DFT results

PET-OMAD-S (machine-learned potential) run on L11 PtCu in R-3m, +1.6% biaxial strain in the (10-10) plane finished: average volume per atom = 13.6 Å^3/atom
PBEsol run on D022 TaPd3 in #139 finished: average volume per atom = 14.9 Å^3/atom; vs observed: volume 15.01 Å³/atom (diffraction)
LDA run on Hf2V3Os intermetallic in #166 (remark: doubtful: the average over energy may be far from the value at the Fermi level itself, and can even change the other way) finished: electronic density of states near the Fermi level (within about 0.2 eV) = 0.932 states/eV per atom
PBEsol run on elemental tin in #63 finished: D_calc = 7.303 g/cm3, ⟨dNN⟩ = 3.106 Å, lattice constant a = 4.397 Å, lattice parameter b = 4.448 Å, cell length c = 5.519 Å, mean distance between the tin site and the 6 closest atoms = 3.120 Å; vs observed: Sn (white (β), I41/amd): density 7.28 g/cm³ (298 K)
AM05 run on silver aluminum fluoride (Ag3AlF8) in #21 finished: electronic density of states near the Fermi level (within about 0.4 eV) = 0.532 states/eV per atom
PBEsol run on palladium silicide (Pd6Si) in #123, using the Au6Si cell parameters finished: ⟨dNN⟩ = 2.637 Å, average first-shell bond length around the Pd site = 2.825 Å
r²SCAN+rVV10 run on iridium palladium silicide (IrPd5Si3) in #119 finished: electronic density of states near the Fermi level (within about 0.2 eV) = 0.310 states/eV per atom
PBEsol run on Ga4AlP5 in I-4m2, at 1.5 GPa finished: median optical transition energy = 4.513 eV
r2SCAN run on yttrium cobalt boride (YCo2B2) in #139, using the YCo2P2 cell parameters finished: electronic density of states near the Fermi level (within about 0.2 eV) = 0.692 states/eV per atom
LDA run on W2Co2NiRh intermetallic in #5 finished: electronic density of states near the Fermi level (within about 0.2 eV) = 1.063 states/eV per atom
r2SCAN run on In4Al3P5As2 in R3m, +3% uniaxial strain along [11-20] finished: strain energy Es = 6.636 meV per atom, axial stress under uniaxial loading (tensile positive) = 2.908 GPa
PBEsol run on beryllium silver lead sulfide (BeAg2PbS4) in #121 finished: electronic density of states near the Fermi level (within about 0.2 eV) = 0.392 states/eV per atom, modulus of rigidity (Hill average) = 17.14 GPa, aggregate Young's modulus Y (VRH) = 47.32 GPa, elastic tensor component C11 = 75.97 GPa, elastic tensor component C12 = 55.46 GPa, elastic tensor component C13 = 61.13 GPa